## cubic ZnCuAuRh (space group F4̄3m), (110)-oriented surface, 6.4 Å thick film
HSE06 results
calculated Eg: 0.0 eV

## SrMgZnGe2 (space group I-4m2), (100) surface, 10.9 Å film
SG4 results
calculated Eg: 0.0 eV

## Hf3TiS3Se5 (space group Pm), sheet, 1 layer
r²SCAN+rVV10 results
calculated Eg: 0.5 eV

## monoclinic Ni₇Pt₂Co₂ (space group C2/m)
HSE06 results
calculated Eg: 0.0 eV

## tetragonal Ga₄ZnMg₅ (space group P4/mmm)
r²SCAN+SOC results
calculated Eg: 0.0 eV

## tetragonal InMg₃Sr₈Ba₄ (space group I4mm)
HISS+SOC results
calculated Eg: 0.0 eV

## tetragonal AlP (space group P4₂/mnm), (001)-oriented surface, 3.9 Å thick film
r2SCAN results
calculated Eg: 2.7 eV
experiment: bulk AlP (zincblende, F-43m): band gap = 2.42 eV (300 K, indirect)

## tetragonal Cu₄Pt₅Mo (space group P4/mmm)
HSE06 results
calculated Eg: 0.0 eV

## cubic SnSSe (space group F4̄3m)
r2SCAN results
calculated Eg: 1.0 eV
experiment: SnSSe (alloy, P-3m1): band gap = 1.59 eV (nanostructure, diffuse reflectance)

## cubic CoMn₃ (space group Fm3̄m), (110)-oriented surface, 6.0 Å thick film
HSE06 results
calculated Eg: 0.0 eV

## trigonal BaSb₂O₆ (space group P3̄1m)
HSE06 results
calculated Eg: 4.8 eV

## Ir4Bi3SbSe4 (space group R3)
HSE06 results
calculated Eg: 1.3 eV

## LuNi (space group Pnma)
r²SCAN+rVV10 results
calculated Eg: 0.0 eV

## cubic Ca₂NF (space group Fd3̄m), (001)-oriented surface, 9.9 Å thick film
PBEsol results
calculated Eg: 1.4 eV

## Nb₃Ti₃GeSi₂, (101̄0) slab, thickness ≈ 12 Å, indices referred to the ordered cell, Pb substituted for the outermost Si
HSE06 results
calculated Eg: 0.0 eV

## α-TeO2 (space group P41212), (101) surface, 12.2 Å film
LDA results
calculated Eg: 2.5 eV
experiment: bulk TeO2 (α, P41212): optical gap = 3.75 eV

## Rb3KZn2Sn2 (space group Pm)
B1WC results
calculated Eg: 1.0 eV

## orthorhombic Cr₂Mo₄WTiC₈ (space group Fmm2)
vdW-DF-C09 results
calculated Eg: 0.0 eV

## tetragonal SiGe (space group P4₁22), (001)-oriented surface, 4.2 Å film with H-terminated surfaces
HISS results
calculated Eg: 3.6 eV
experiment: Si0.5Ge0.5 (alloy, amorphous): optical gap = 1.43 eV (film, hydrogenated a-Si,Ge:H, about 50 at.% Ge, magnetron sputtered, Tauc plot)

## tetragonal Zn₄Th (space group I4/mmm)
HSE06 results
calculated Eg: 0.0 eV

## tetragonal Pt₂CoFe (space group I4/mmm), (100)-oriented surface, 3.8 Å thick film
HSE06 results
calculated Eg: 0.0 eV

## monoclinic Ni₃FeP₂ (space group C2/c), (110)-oriented surface, 13.5 Å thick film
HSE06 results
calculated Eg: 0.0 eV

## monoclinic SnPd₆Sr₂ (space group C2/m)
r²SCAN+rVV10 results
calculated Eg: 0.0 eV

## tetragonal AlIn₂Zr (space group I4/mmm), (100)-oriented surface, 8.2 Å thick film
HISS results
calculated Eg: 0.0 eV

## SnIn₂SrO₆, (112̄0) slab, slab thickness of about 11 Å, surface indexed in the ordered cell
PBEsol results
calculated Eg: 1.9 eV

## tetragonal AlCo₂Ti₂ (space group P4/mbm), (100)-oriented surface, 13.5 Å thick film
r2SCAN results
calculated Eg: 0.0 eV

## Ga₂InNi₂, (101̄0) slab, thickness ≈ 11 Å, indices referred to the ordered cell, Zn substituted for the outermost Ga
LDA results
calculated Eg: 0.0 eV

## monoclinic Ga₃AlIn₆P₁₀ (space group C2)
PBEsol results
remark: doubtful: it relaxed to a cell whose proportions differ from the given one's by over 8%
calculated Eg: 1.0 eV

## orthorhombic V₃Ta₃N₁₀ (space group Amm2)
r2SCAN results
calculated Eg: 0.7 eV

## BaSiF6 (space group Fm-3m), (110) surface, 15.1 Å film
LDA results
calculated Eg: 5.0 eV

## Y2Ni2Sn, (010) film, about 11 Å thick
HISS results
calculated Eg: 0.0 eV

## monoclinic GeSi₂ (space group P2₁/m), (010)-oriented surface, 7.8 Å film with H-terminated surfaces
HISS results
calculated Eg: 2.2 eV